Calculated properties

PBE+U gives PbBVO5 [P3_1, #144] an a-axis lattice constant of 7.364 Å and a c of 7.016 Å.
As measured, BiVO4 (I41/a) has a = 5.147, c = 11.722 Å (tetragonal scheelite type). PBE+U predicts that tetragonal scheelite BiVO4 has an a-axis lattice constant of 5.189 Å and a c of 11.73 Å.
DFT-PBEsol predicts that Ni3Cu3Sn2 [Amm2, #38] (-1.5% biaxial strain in the (001) plane) has an a-axis lattice constant of 4.182 Å, a cell length b of 5.275 Å, a c of 9.340 Å, a ρ_calc of 9.736 g/cm^3, an average nearest-neighbor distance of 2.537 Å and a minimum distance from Sn to its nearest neighbors of 2.592 Å.
DFT-PBEsol predicts that Ni3Au3Al2 [R3m, #160] (at 20 GPa) has an a-axis lattice constant of 4.121 Å, a c of 20.56 Å, a ρ_calc of 13.52 g/cm^3, an average nearest-neighbor distance of 2.447 Å and a mean bond length between the Au site and its 14 nearest neighbours of 2.725 Å.
PBE+D3(BJ) gives HfPtS4 [P2/m] (+1% uniaxial strain along [100]) an a-axis lattice constant of 5.690 Å, a cell length b of 3.586 Å, a c of 5.854 Å, a ρ_calc of 6.982 g/cm^3, an average nearest-neighbor distance of 2.442 Å and a minimum distance from Pt to its nearest neighbors of 2.415 Å.
DFT-PBEsol predicts that ordered In0.25Ga0.25Al0.5Sb [Cm, #8] (-1% uniaxial strain along [001]) has an a-axis lattice constant of 14.61 Å, a cell length b of 4.421 Å, a c of 7.558 Å, a ρ_calc of 5.013 g/cm^3, an average nearest-neighbor distance of 2.663 Å and a minimum distance from In to its nearest neighbors of 2.776 Å.
DFT-r2SCAN gives TiTaCu6 [Pmm2, #25] an a-axis lattice constant of 4.284 Å, a cell length b of 5.502 Å, a c of 4.364 Å, a ρ_calc of 9.849 g/cm^3 and an average nearest-neighbor distance of 2.524 Å.
DFT-r2SCAN gives Au3Cu3Sn2 [Amm2] (-1.5% uniaxial strain along [010]) an a-axis lattice constant of 4.316 Å, a cell length b of 6.072 Å, a c of 10.38 Å, a ρ_calc of 12.45 g/cm^3, an average nearest-neighbor distance of 2.658 Å and a minimum distance from Sn to its nearest neighbors of 2.741 Å.
DFT-PBE gives Hf2Rh3Zn3 [P4mm, #99] (+1.5% biaxial strain in the (001) plane) an a-axis lattice constant of 4.037 Å, a c of 7.916 Å, a ρ_calc of 11.10 g/cm^3, an average nearest-neighbor distance of 2.743 Å, a minimum distance from Rh to its nearest neighbors of 2.674 Å and a longest Rh–X distance (X = first-shell neighbor) of 2.856 Å.
Measurements on unstrained Fe2AlO4 (Fd-3m) find a = 8.31 Å (powder XRD). DFT-PBEsol predicts that Fe2AlO4 spinel (+1.5% biaxial strain in the (111) plane) has an a-axis lattice constant of 8.301 Å, a ρ_calc of 4.709 g/cm^3, an average nearest-neighbor distance of 1.876 Å, a minimum distance from O to its nearest neighbors of 1.794 Å, a longest O–X distance (X = first-shell neighbor) of 1.802 Å and an out-of-plane strain ε_⊥ for the (111) orientation of -1.485 %.
DFT-r2SCAN gives an ultrathin sheet of IrO2 an a-axis lattice constant of 3.128 Å, an average nearest-neighbor distance of 2.020 Å, an out-of-plane distance between the outermost atoms of 1.809 Å, a minimum distance from O to its nearest neighbors of 2.020 Å and a longest O–X distance (X = first-shell neighbor) of 2.020 Å.
PBE+D3(BJ) gives Sn2S3Se [Pmc21] (+2% uniaxial strain along [010]) an a-axis lattice constant of 3.695 Å, a cell length b of 6.544 Å, a c of 11.74 Å, a ρ_calc of 4.827 g/cm^3, an average nearest-neighbor distance of 2.609 Å and a minimum distance from S to its nearest neighbors of 2.586 Å.